First-principles data

Compound & Symmetry & Case & Theory & Remark & Result & experiment \\
\hline
BaPt$_2$P$_3$ & P2$_1$/c, No. 14 & - & HSE06 with spin–orbit coupling & - & undoped Seebeck coefficient with scattering by density of states (300 K) 641 μV/K; undoped Seebeck coefficient with scattering by density of states (600 K) 293 μV/K; undoped Seebeck coefficient with scattering by density of states (900 K) 137 μV/K & - \\
Ga2AlAsSe3 & Cm & - & r²SCAN & - & refractive indices for light polarised (at θ = 72° from z and φ = 0° from x) 2.674; refractive indices for light polarised (at θ = 18° from z and φ = 180° from x) 2.705; refractive indices for light polarised (along b) 2.738 & - \\
LaRuF6 & Fm-3m & - & r2SCAN and HSE06 & - & strongest infrared line 483 cm-1; strongest infrared line's intensity 2861 km/mol; total infrared intensity 3337 km/mol; highest polar longitudinal frequency 617 cm-1 & - \\
Sr$_2$Cu$_3$O$_4$Br$_2$ & I4/mmm, No. 139 & temp. 600 K & r²SCAN & - & median free path (heat carriers) 4.0 nm; median speed (heat carriers) 2.1 km/s; median lifetime (heat carriers) 2.2 ps & - \\
AgCuCdSiS4 & I-4 & - & r²SCAN & - & compliances at 0 K (S11 + S12) 13.2 1/TPa; compliances at 0 K (S13) -9.43 1/TPa; compliances at 0 K (S33) 25.4 1/TPa & - \\
LaTiAsO2 & Cmcm & - & r²SCAN & without LO-TO splitting & highest zone-center phonon 632 cm⁻¹ & - \\
cubic barium tin oxide & Pm$\bar{3}$m, No. 221 & - & r²SCAN & - & specific heat at 300 K 0.346 J/(g K) & - \\
Cd$_2$Si$_2$AsP$_3$ & C2, No. 5 & CB electrons & HSE06 with spin–orbit coupling & - & Seebeck coefficient at 600 K (doping 1e+18 per cm³) -472 μV/K; Seebeck coefficient at 600 K (doping 1e+19 per cm³) -281 μV/K; Seebeck coefficient at 600 K (doping 1e+20 per cm³) -141 μV/K; Seebeck coefficient at 600 K (doping 1e+21 per cm³) -64 μV/K & - \\
NaBOB & Cmcm, No. 63 & - & r²SCAN & - & mean phonon frequency (Na) 143 cm-1; mean phonon frequency (B) 866 cm-1; mean phonon frequency (C) 977 cm-1; mean phonon frequency (O) 553 cm-1 & - \\
CaSc$_2$TiO$_6$ & R3, No. 146 & - & r²SCAN & signs depend on the cell's orientation & Pockels coefficient (r11) -3.43 pm/V; Pockels coefficient (r33) -2.57 pm/V; Pockels coefficient (r51) -2.45 pm/V; Pockels coefficient (r13) -1.77 pm/V; Pockels coefficient (r22) 0.48 pm/V; Pockels coefficient (r41) -0.32 pm/V & - \\
BaSrTeSe & R3m, No. 160 & - & r2SCAN+rVV10 and r2SCAN & - & mean longitudinal polar phonon 21 meV & - \\
delta′-niobium mononitride & P6$_3$/mmc, No. 194 & - & r²SCAN & - & highest mode slope 3.1 cm-1/GPa; highest mode Gruneisen parameter 1.58; least Gruneisen parameter of modes from 50 cm-1 1.36; bulk modulus 333 GPa & NbN (hexagonal epsilon-NbN, P63/mmc): bulk modulus 360 GPa (powder, synchrotron XRD in diamond-anvil cell) \\